DFT results

Experiment gives AgK2Se4V (Fddd) a volume of 28.67 Å³/atom (diffraction). We ran PET-OMat-S+D3(BJ) (machine-learned potential) on AgK2Se4V (space group Fddd, No. 70) and found that its atomic volume is 27 A^3/atom.

When Al3Ga3N5P (space group P3m1, No. 156) (uniaxially strained by -1% along [1-100]) is calculated with PET-MAD-S 1.6 (machine-learned potential), the atomic volume is 12 A^3/atom.